compound; space group; system; functional; result; expt.
orthorhombic Li₂BrCl; Imma; -; RPBE; "calculated widest gap near the Fermi level 5.587 eV; calculated gap between filled and empty levels 5.587 eV"; -
β-silicon nitride; -; neutral interstitial lithium, 42-atom cell; r2SCAN meta-GGA; "calculated widest gap near the Fermi level 4.894 eV; calculated gap between filled and empty levels 0.000 eV"; undoped Si3N4 (c (cubic), Fd-3m): band gap = 4.8 eV
hexagonal delafossite copper scandium oxide; -; neutral oxygen vacancy, 32-atom cell; B3LYP; "calculated widest gap near the Fermi level 2.979 eV; calculated gap between filled and empty levels 2.979 eV"; undoped CuScO2 (phase not stated): optical gap = 3.3 eV
triclinic Sb₄SSe₃Te₂; P1; neutral antisite selenium on the tellurium sublattice (site 2 of 2), 30-atom cell; MS2; "calculated widest gap near the Fermi level 0.411 eV; calculated gap between filled and empty levels 0.411 eV"; -
hexagonal CaHgGeSe₃; P-6; gallium-on-germanium substitution, 1 in 6; optB88-vdW; "calculated widest gap near the Fermi level 0.583 eV; calculated gap between filled and empty levels 0.000 eV"; -
monoclinic ScInAlN₃; Cc; -; revPBE; "calculated widest gap near the Fermi level 2.474 eV; calculated gap between filled and empty levels 2.474 eV"; -
orthorhombic GaAl₂P₃; Imm2; -; r2SCAN meta-GGA; "calculated widest gap near the Fermi level 1.917 eV; calculated gap between filled and empty levels 1.917 eV"; -
orthorhombic Ga₄AlP₃As₂; Imm2; germanium-on-gallium substitution (next to 1 As and 3 P), 25% Ge; r2SCAN meta-GGA; "calculated widest gap near the Fermi level 0.672 eV; calculated gap between filled and empty levels 0.000 eV"; -
orthorhombic Hf₃ZrO₈; Pmm2; -; DFT (PBE); "calculated widest gap near the Fermi level 4.473 eV; calculated gap between filled and empty levels 4.473 eV"; -
platinum diselenide; -; 2D sheet; HSE06 hybrid DFT; "calculated widest gap near the Fermi level 2.005 eV; calculated gap between filled and empty levels 2.005 eV"; -
monoclinic HZO; P2₁/m; nitrogen-on-oxygen substitution (site 4 of 4), 12.5% N; PBE0@PBE; "calculated widest gap near the Fermi level 2.802 eV; calculated gap between filled and empty levels 2.448 eV; net spin moment of the cell 1 μB; largest spin moment on one atom 0.220 μB"; -
1T-hafnium disulphide; -; chlorine-on-sulfur substitution, 1 in 18; vdW-DF2; "calculated widest gap near the Fermi level 1.180 eV; calculated gap between filled and empty levels 0.000 eV"; undoped HfS2 (P-3m1): band gap = 1.96 eV (indirect)
orthorhombic LiH₂N; Fddd; -; HSE06 hybrid DFT; "calculated widest gap near the Fermi level 4.466 eV; calculated gap between filled and empty levels 4.466 eV"; -
tetragonal HfSnSi₂O₈; I-4m2; -; DFT (PBE); "calculated widest gap near the Fermi level 2.638 eV; calculated gap between filled and empty levels 2.638 eV"; -
CsGaS2-mC16; C2/c; neutral Cs vacancy, 32-atom cell; rSCAN; "calculated widest gap near the Fermi level 3.572 eV; calculated gap between filled and empty levels 0.000 eV"; -
langasite-type Sr₃Al₃Si₂TaO₁₄; -; -; HSE06@PBE; "calculated widest gap near the Fermi level 6.672 eV; calculated gap between filled and empty levels 6.672 eV"; -
trigonal Cd₃Zn₃S₅Se; P3m1; -; HSE06@PBE; "calculated widest gap near the Fermi level 1.558 eV; calculated gap between filled and empty levels 1.558 eV"; -
monoclinic ScInSi₂O₇; C2; zinc-on-indium substitution, 1 in 4; PBE0+D3(BJ)-ATM; "calculated widest gap near the Fermi level 5.074 eV; calculated gap between filled and empty levels 0.949 eV; net spin moment of the cell 1 μB; largest spin moment on one atom 0.220 μB"; -
monoclinic Sc₄AlInN₆; C2/m; oxygen-on-nitrogen substitution (next to 2 Al, 1 In and 3 Sc), 16.7% O; DFT (PBE); "calculated widest gap near the Fermi level 1.111 eV; calculated gap between filled and empty levels 0.000 eV"; -
wurtzite GaN; P63mc; -; HSE06@PBE; "calculated widest gap near the Fermi level 2.925 eV; calculated gap between filled and empty levels 2.925 eV"; band gap = 3.44 eV (direct)
monoclinic Ga₃Al₂As₅; Cm; tellurium-on-arsenic substitution (site 4 of 5), 1 in 15; DFT (PBE); "calculated widest gap near the Fermi level 0.449 eV; calculated gap between filled and empty levels 0.000 eV"; Al0.40Ga0.60As (alloy, F-43m): band gap = 1.92 eV (film, 296 K, band-edge photoluminescence peak energy, composition by AES)
θ-Al2O3; C2/m; Ga substituting for Al (4-fold site), 1 in 12; DFT (PBEsol); "calculated widest gap near the Fermi level 4.330 eV; calculated gap between filled and empty levels 4.330 eV"; undoped Al2O3 (θ, C2/m): band gap = 7.4 eV
rutile-type silicon dioxide; -; germanium-on-silicon substitution, 1 in 8; DFT (PBE); "calculated widest gap near the Fermi level 4.430 eV; calculated gap between filled and empty levels 4.430 eV"; undoped SiO2 (P42/mnm): optical gap = 8.75 eV (single crystal, 290 K, optical absorption threshold)
monoclinic Y₃Sc₄N₇; C2/m; oxygen-on-nitrogen substitution (next to 3 Sc and 3 Y), 14.3% O; r2SCAN meta-GGA; "calculated widest gap near the Fermi level 0.671 eV; calculated gap between filled and empty levels 0.000 eV"; -